Simulation summary

DFT-r2SCAN predicts that Sr2Ni5Cu12 (#166) has a computed band gap E_g of 0.00 eV. DFT-HSE06 gives CsBaPO4 (#11) a computed band gap E_g of 6.21 eV. DFT-HSE06 predicts that Li2TiN2 (P-3m1) has a computed band gap E_g of 1.90 eV. DFT-HSE06 gives double perovskite Ba2NiMoO6 a computed band gap E_g of 3.76 eV. DFT-HSE06 gives Sr2NBr (#166) a computed band gap E_g of 2.88 eV. DFT-r2SCAN gives V5Ge3B (#193) a computed band gap E_g of 0.00 eV. DFT-HSE06 gives HgGa4P4Se (#160) a computed band gap E_g of 1.64 eV. r²SCAN+U+rVV10 predicts that CoSeO3·H2O (#14) has a computed band gap E_g of 3.51 eV. DFT-HSE06 predicts that Ga4SnSb2Se (I-42m) has a computed band gap E_g of 0.45 eV. DFT-r2SCAN gives Ba4P2O (Pbca) (no spin) a computed band gap E_g of 1.44 eV. DFT-HSE06 gives AgAsSe (Pnma) a computed band gap E_g of 0.00 eV. r²SCAN+rVV10 predicts that Th3B2C3 (#10) has a computed band gap E_g of 0.00 eV. In experiments on HfTe5 (Cmcm), the band gap is 0.01 eV (single crystal, 15 K, ARPES). vdW-DF3-opt2 predicts that HfTe5 (Cmcm) has a computed band gap E_g of 0.00 eV. DFT-r2SCAN predicts that Mn2FeGa (#44) has a computed band gap E_g of 0.00 eV. Experiment gives LiGaTe2 (I-42d) a band gap of 2.31 eV (chalcopyrite). DFT-HSE06 predicts that chalcopyrite LiGaTe2 (I-42d) has a computed band gap E_g of 2.50 eV. When AgAlSe2 (I-42d) is measured, the band gap is 2.55 eV. DFT-HSE06 predicts that chalcopyrite AgAlSe2 (#122) has a computed band gap E_g of 2.31 eV. DFT-r2SCAN gives Ti3V2Mn3 (#71) a computed band gap E_g of 0.00 eV. r²SCAN+rVV10 predicts that SiAsS (#2) has a computed band gap E_g of 1.48 eV. DFT-HSE06 gives Y2NICl2 (#12) a computed band gap E_g of 2.86 eV. DFT-HSE06 gives GdGaO3 (Pnma) a computed band gap E_g of 5.71 eV. In experiments on BaMo6Se8 (R-3), the band gap is 0 eV (Chevrel, a metal, no gap). DFT-r2SCAN predicts that BaMo6Se8 Chevrel phase has a computed band gap E_g of 0.00 eV. DFT-HSE06 gives MgVP4O12 (C2/c) a computed band gap E_g of 3.92 eV. DFT-HSE06 gives P2Cl4 (P-1) a computed band gap E_g of 3.30 eV. DFT-r2SCAN gives Cu4MnS4 (P-43m) a computed band gap E_g of 0.00 eV.